First-principles data

Calculations on chalcopyrite SnBeP2 with HSE06 with spin-orbit coupling where it matters, at 300 K yield an electron density-of-states effective mass (HSE06) of 0.87 m₀.
With r2SCAN meta-GGA, we obtain for a (100) slab of Hg2As3P (Cm) a γ_surf of 0.1 J/m².
With r²SCAN, of the electrons alone, at long wavelengths, we obtain for Li4O3 (P-6m2) an optical birefringence of 0.322 and an index of refraction (n) of 1.763.
With r²SCAN+rVV10, we obtain for Cs4Te3S3 (P21/m) a B0 of 15 GPa.
Calculations on BeAs2O6 (P42/mnm) with r2SCAN meta-GGA yield a volume per atom of 9 Å³/atom.
Calculations on a (331) slab of NiS (Fm-3m) (ISPIN = 1) with r2SCAN meta-GGA yield a γ_surf of 0.6 J/m².
Calculations on In2NbS2 (P-6m2) with r²SCAN+rVV10 yield a ρ of 5.90 g/cm³, a cohesive energy of 4.50 eV per atom and a density of states at the Fermi energy of 0.266 per eV per atom.
Calculations on a (2-12) slab of Ti4Sc7N12 (P1) with r2SCAN meta-GGA yield a γ_surf of 1.3 J/m².
Calculations on a (11-20) slab of Ga2CdO4 (R3m) with DFT (PBEsol) yield a γ_surf of 0.7 J/m².
With DD-r²SCANH, we obtain for VLiF6 (R-3) a DD-r²SCANH Eg(min. direct) − Eg(fundamental) of 0.00 eV.
With r2SCAN meta-GGA, we obtain for CaSc2O4 (Pnma) a formation enthalpy of -3.7 eV per atom.
With optB86b-vdW, we obtain for Ba6O5 (P4/mmm) a formation enthalpy of -2.5 eV per atom.
Calculations on ZnBeSe2 (I-42d) (temperature: 300) with r²SCAN+rVV10 yield a phonon thermal conductivity along the c axis at 300 K from r2SCAN Boltzmann transport calculations of 18.18 W/(m·K).
With DFT (PBEsol), we obtain for Sc4LiB4O2N (P-3m1) a net spin moment of 0.0 μB/atom.
When In2Se3 (beta' (monoclinic, layered), C2/m) is measured, the bulk modulus is 41.7 GPa (powder, synchrotron XRD in diamond anvil cell). Calculations on In2Se3 (P-3m1) with r²SCAN+rVV10 yield a B0 of 35 GPa.
With r2SCAN meta-GGA, we obtain for GaSiCN (P3m1) a theoretical bandgap of 3.3 eV.